Computed values

At the PBEsol level, Ca2TiSnPN3 (Pm) (-1.2% biaxial strain in the (001) plane) shows a near-Fermi-level density of states (DOS, window half-width ≈ 0.2 eV) of 0.075 states/eV per atom, an E_strain of 2.934 meV/atom and a direction-averaged in-plane stress σip (positive for tension) of -2.507 GPa.
At the HSE06 level, Cu4AuLa (F-43m) shows a near-Fermi-level density of states (DOS, window half-width ≈ 0.2 eV) of 0.355 states/eV per atom.
At the r2SCAN level, CuAsSe4 (C2/m) (+3.6% shear strain between [100] and [010]) shows a near-Fermi-level density of states (DOS, window half-width ≈ 0.2 eV) of 0.498 states/eV per atom.
At the PBEsol level, InBa2SbP (P2_1/m) (under 0.5 GPa) shows a near-Fermi-level density of states (DOS, window half-width ≈ 0.2 eV) of 0.473 states/eV per atom.
According to r2SCAN, Sc4PAsBi2 (P2/m) (-1% (010) biaxial strain) has a near-Fermi-level density of states (DOS, window half-width ≈ 0.2 eV) of 0.204 states/eV per atom, an E_strain of 2.346 meV/atom and a direction-averaged in-plane stress σip (positive for tension) of -1.595 GPa.
According to HSE06, a sheet of TaMoS2Se2 (+4% uniaxial strain along a shortest lattice vector) has a near-Fermi-level density of states (DOS, window half-width ≈ 0.2 eV) of 0.227 states/eV per atom, an E_strain of 16.22 meV/atom and a uniaxial membrane stress (negative in compression) of 4.153 N/m.
At the revTPSS level, In2AgAuNi2 (Amm2) shows a near-Fermi-level density of states (DOS, window half-width ≈ 0.2 eV) of 0.474 states/eV per atom.
At the PBEsol level, CoNi3 (P6_3/mmc) (+1.2% (0001) biaxial strain) shows a near-Fermi-level density of states (DOS, window half-width ≈ 0.2 eV) of 1.576 states/eV per atom, a spin polarization near EF of -79.69 %, a highest spin moment of any atom of 1.738 Bohr magnetons, an E_strain of 4.189 meV/atom and a direction-averaged in-plane stress σip (positive for tension) of 5.043 GPa. Experimentally, unstrained CoNi3 (alloy, Fm-3m) has an ordered moment of 1.9 μB (for Co, neutron diffuse scattering).
According to PBEsol, CuY2Ge6 (Amm2) (+2% strain along [010], no Poisson relaxation) has a near-Fermi-level density of states (DOS, window half-width ≈ 0.2 eV) of 0.242 states/eV per atom, an E_strain of 3.357 meV/atom and a uniaxial tensile stress (negative in compression) of 2.966 GPa.
According to r2SCAN, AlMo3 (Fm-3m) has a near-Fermi-level density of states (DOS, window half-width ≈ 0.2 eV) of 0.803 states/eV per atom, an average band velocity magnitude at EF of 4.622 10⁵ m/s, a GH of 68.52 GPa, an E_VRH of 186.8 GPa, an elastic stiffness coefficient c11 of 271.9 GPa and an elastic stiffness coefficient c12 of 206.3 GPa.
According to PBEsol, AgRuW2 (Pmm2) (under 4 GPa) has a near-Fermi-level density of states (DOS, window half-width ≈ 0.2 eV) of 0.715 states/eV per atom and an average band velocity magnitude at EF of 3.986 10⁵ m/s.
According to r2SCAN, Ni2RuAgC (P4/mmm) (same cell size and shape as MgRuNi2C) has a near-Fermi-level density of states (DOS, window half-width ≈ 0.2 eV) of 1.011 states/eV per atom, a GH of 91.88 GPa, an E_VRH of 245.0 GPa, an elastic stiffness coefficient c11 of 375.8 GPa, an elastic stiffness coefficient c12 of 189.2 GPa and an elastic stiffness coefficient c13 of 143.0 GPa.
At the HSE06 level, Al5N3PAs (R3m) (under 10 GPa) shows a near-Fermi-level density of states (DOS, window half-width ≈ 0.2 eV) of 0.100 states/eV per atom.
At the BEEF-vdW level, In4NAsSb2 (P3m1) shows a near-Fermi-level density of states (DOS, window half-width ≈ 0.2 eV) of 0.215 states/eV per atom.
According to r2SCAN, Ga4SbBi3 (R3m) (strained +1.12% in shear between [1-100] and [0001]) has a near-Fermi-level density of states (DOS, window half-width ≈ 0.2 eV) of 0.048 states/eV per atom, an E_strain of 0.279 meV/atom and a τ_shear of 0.260 GPa.
According to PBEsol, RuNb8 (I4/mmm) has a near-Fermi-level density of states (DOS, window half-width ≈ 0.2 eV) of 0.929 states/eV per atom.
According to PBEsol, NbW2Mo4 (C2/m) has a near-Fermi-level density of states (DOS, window half-width ≈ 0.2 eV) of 0.490 states/eV per atom.
According to LDA, SnSi2 (I4/mmm) has a near-Fermi-level density of states (DOS, window half-width ≈ 0.2 eV) of 0.465 states/eV per atom and an average band velocity magnitude at EF of 12.31 10⁵ m/s.
According to PBEsol, Al2Co3Ta3 (R32) has a near-Fermi-level density of states (DOS, window half-width ≈ 0.2 eV) of 0.744 states/eV per atom.
According to LDA, BiYLa2Te2 (Imm2) (uniaxial strain ε = -1.2% along [001]) has a near-Fermi-level density of states (DOS, window half-width ≈ 0.2 eV) of 0.512 states/eV per atom.
At the PBEsol level, FeZr2Hf4As2 (Amm2) (uniaxial strain ε = -1% along [010]) shows a near-Fermi-level density of states (DOS, window half-width ≈ 0.2 eV) of 0.890 states/eV per atom, an E_strain of 1.133 meV/atom and a uniaxial tensile stress (negative in compression) of -1.693 GPa.
At the PBEsol level, TiCr5Al2 (P-4m2) (on the lattice of TiCr5Ga2) shows a near-Fermi-level density of states (DOS, window half-width ≈ 0.2 eV) of 0.751 states/eV per atom.
According to PBEsol, GaPt4Mg3 (P4/mmm) has a near-Fermi-level density of states (DOS, window half-width ≈ 0.2 eV) of 0.271 states/eV per atom, a GH of 58.57 GPa, an E_VRH of 155.1 GPa, an elastic stiffness coefficient c11 of 222.8 GPa, an elastic stiffness coefficient c12 of 89.77 GPa and an elastic stiffness coefficient c13 of 128.3 GPa.
At the r2SCAN level, Cu4AgDy (F-43m) (-2% (111) biaxial strain) (remark: doubtful) shows a near-Fermi-level density of states (DOS, window half-width ≈ 0.2 eV) of 1.317 states/eV per atom.